We ran mBEEF on Co4NiTa (F-43m) (constrained to the TaIrCo4 lattice) and found that its DOS within ~0.2 eV of EF is 1.073 states/eV per atom, its spin polarisation near the Fermi level is -56.96 % and its highest spin magnetic moment among all atomic sites is 1.567 μB.

When Fe3Mo (Pm-3m) is calculated with MACE-MPA-0 (machine-learned potential), the formation energy per atom is 0.11 eV atom⁻¹.

When Ta3BC3 (Imm2) is calculated with DFT (r2SCAN), the calculated band gap is 0.00 eV.

We ran DFT (PBEsol) on AlIn6P3As4 (R3m) (under 3 GPa) and found that its mean atomic volume is 20.2 Å³/atom.

When Re2IrNi3Ga2 (P-4m2) is calculated with DFT (PBEsol), the frequency of the lowest Γ-point optical mode (negative values denote imaginary frequencies) is 88.70 1/cm.

We ran SevenNet-0+D3(BJ) (machine-learned potential) on AlAgSiO4 (I-4) (remark: without LO-TO splitting) and found that its highest optical phonon frequency at Γ is 926 1/cm.

We ran DFT (LDA) on B6As5Sb (Pm) and found that its calculated band gap is 0.85 eV.

In experiments on unstrained BeO (wurtzite, P63mc), the band gap is 10.6 eV. When β-beryllium oxide (-3% [100] uniaxial strain) is calculated with hybrid DFT (HSE06), the calculated band gap is 9.28 eV.

We ran DFT (PBEsol) on PtCoNi14 (Amm2) and found that its formation energy per atom is 0.01 eV atom⁻¹.

We ran hybrid DFT (HSE06) on AgAuCl6 (P312) (under 1 GPa) and found that its volume change is -4.140 %.

When Mo2TiWS8 (Imm2) (+2.4% [001] uniaxial strain) is calculated with rev-vdW-DF2, the DOS within ~0.4 eV of EF is 0.301 states/eV per atom, the energy relative to the unstrained structure is 5.678 meV atom⁻¹ and the stress along the uniaxial loading direction (positive for tension) is 4.362 GPa.

Experimentally, Co2B (I4/mcm) has an ordered moment of 0.764 μB (for Co, saturation magnetization). We ran DFT (PBEsol) on Co2B (dicobalt boride) (Fddd) and found that its DOS within ~0.4 eV of EF is 1.012 states/eV per atom, its spin polarisation near the Fermi level is -42.31 %, its highest spin magnetic moment among all atomic sites is 0.992 μB and its total energy with respect to the I4/mcm structure is 5.23 meV atom⁻¹.